Calculated properties

* Bi₃SbS₂Te₄ [Cm, #8], (010) slab, 8.4 Å film: PBE+D4 valence band maximum below the vacuum level 4.57 eV
* NiB (nickel monoboride) [Cmcm, #63], (100) slab, 4.3 Å film: DFT-PBEsol density of states within about 0.2 eV of the Fermi energy 0.564 states/eV per atom
* ε-tantalum mononitride [P6̄2m, #189], (101̄1) slab, 7.3 Å film: DFT-PBEsol surface energy 2.73 J m-2
* NaBiS₂ (sodium bismuth disulfide) [Fdd2, #43]: PW91 theoretical bandgap 0.88 eV [experiment: NaBiS2 (alloy, Fm-3m): band gap 1.4 eV (nanostructure, optical absorption)]
* NiTiGe₂ [Pmn2₁, #31], (100) slab, 3.9 Å film: DFT-PBEsol mean NN distance 2.435 Å, vertical distance between the film's topmost and bottommost nuclei 2.802 Å, shortest interatomic contact 2.397 Å
* VWGe2Si2 [Cmmm], (010) surface, 8.0 Å film: DFT-PBE surface energy 1.63 J m-2
* Si3C5 [P3m1]: MACE-MPA-0 (machine-learned potential) atomic volume 9.4 Å3/atom
* NiPtSi₂ [Pmc2₁, #26], (010) slab, 17.4 Å film: DFT-PBEsol work function φ 4.78 eV
* ordered Ge₁.₅Si₁.₅N₄ [R3, #146], indium substituting for germanium, 1 in 6: PW91 (remark: doubtful: the moment doesn't fit the electron count, so bands are partly filled on this k-mesh) total magnetic moment per cell 0.543 μB, largest local magnetic moment (spin contribution) 0.116 μB
* GeSi₂C₂Sn [I4̄m2, #119]: revTPSS density of states within about 0.4 eV of the Fermi energy 0.147 states/eV per atom
* brookite TiO2 [Pbca], (010) surface, 13.9 Å film: Buckingham (force field) surface energy 2.18 J m-2 [experiment: TiO2 (brookite, Pbca): mean surface energy 1 J/m² (calorimetry)]
* MoReSn2S8 [Pmm2], Zr substituting for Sn (site 2 of 2), 1 in 4: PBE+D3(BJ) ΔE_sub -4.03 eV
* SnPb₄S₂Se₃ [C2/m, #12], neutral lead vacancy defect (site 2 of 2), 30-atom cell, from the pure elements: MACE-MPA-0 (machine-learned potential) E_f 1.17 eV
* β-trisilicon tetranitride, neutral lithium in an interstitial position, 42-atom cell, N-rich: PBE+D3(BJ) (remark: doubtful: it includes the strain energy of another functional's geometry) E_f 1.99 eV
* PdTa₂S₆ [C2/m, #12]: rev-vdW-DF2 density of states within about 0.4 eV of the Fermi energy 0.141 states/eV per atom
* NiCoSi₄ [P1̄, #2], neutral nickel-on-silicon antisite defect (next to 1 Co and 3 Ni), 36-atom cell, from the pure elements: DFT (r2SCAN) (remark: doubtful: it includes the strain energy of another functional's geometry) E_f 1.00 eV